## trigonal MgZn2S2Se [P3m1, #156]
PET-OMAD-S (machine-learned potential) results
mean atomic volume: 21.3 Å3/atom

## tetragonal strontium gold selenide SrAu2Se4 [I4_1/a, #88], neutral Se_Au, 28-atom supercell, referenced to the pure elements
PET-OMat-S (machine-learned potential) results
defect formation enthalpy ΔH_f: 0.85 eV

## Zr2GeSiO8 [I-4], neutral O vacancy (next to 1 Si), 24-atom cell
DFT (LDA) results
average outward displacement of the defect's nearest neighbors: -0.190 Å
maximum atomic displacement in the host lattice: 0.191 Å

## trigonal Fe2Ni intermetallic [P-3m1, #164], (0001) slab, 4.9 Å slab
DFT (PBE) results
D(E) averaged from about 0.2 eV below to about 0.2 eV above E_F: 0.887 states/eV per atom
degree of spin polarisation around E_F: -65.94 %
maximum site-projected spin moment: 2.942 μ_B

## hexagonal CoAl intermetallic [P-6m2, #187], (11-20) slab, 5.4 Å slab
DFT (PBEsol) results
remark: doubtful
degree of spin polarisation around E_F: -38.19 %

## cubic ordered AgBr0.75Cl0.25 [Pm-3m, #221], neutral V_Br, 32-atom supercell, referenced to the pure elements
PBE+D3(BJ) results
defect formation enthalpy ΔH_f: 1.93 eV

## corundum-type In2O3(0001), 9.8 Å slab
PBEsol+D3(BJ) results
remark: doubtful: it includes the strain energy of another functional's geometry
surface energy σ: 1.59 J m⁻²

## tetragonal sodium zinc antimonide NaZnSb [P4/nmm, #129], Ga_Zn, 1-in-8 replacement
DFT (r2SCAN) results
D(E) averaged from about 0.4 eV below to about 0.4 eV above E_F: 0.080 states/eV per atom

## wurtzite CdSe [P63mc], (10-10) surface, 11.2 Å film
DFT (r2SCAN) results
ionization energy: 5.93 eV
experiment: CdSe (P63mc): ionisation energy 6.62 eV (photoemission)

## zinc-blende SiGe [F-43m], (110) surface, 6.0 Å film, hydrogen-capped
HSEsol results
conduction band minimum below the vacuum level: 3.03 eV

## HfWO4 [Pmn21]
DFT (LDA) results
D(E) averaged from about 0.4 eV below to about 0.4 eV above E_F: 0.358 states/eV per atom

## tetragonal Ge2ZrTiO6 [I4mm, #107]
rSCAN results
mean atomic volume: 13.3 Å3/atom

## tetragonal NaBH4 [P4_2/nmc, #137]
PBEsol+D3(BJ) results
heat of formation: -0.36 eV atom⁻¹
experiment: NaBH4 (I, Fm-3m): formation enthalpy -183.3 kJ/mol

## rhombohedral ordered SnS1.25Se0.75 [R3m, #160], Al_Sn (next to 3 S and 3 Se), 1-in-8 replacement
BLYP results
net magnetic moment of the simulation cell (spin only): 0.986 μ_B
maximum site-projected spin moment: 0.236 μ_B

## trigonal In3PAs2(11-20) [P3m1, #156], 8.5 Å slab
DFT (PBEsol) results
surface energy σ: 0.56 J m⁻²

## triclinic indium gallium aluminum antimonide In2Ga3AlSb6 [P1, #1], neutral V_In (site 2 of 2), 24-atom supercell, referenced to the pure elements
DFT (LDA) results
remark: doubtful: it includes the strain energy of another functional's geometry
defect formation enthalpy ΔH_f: 2.71 eV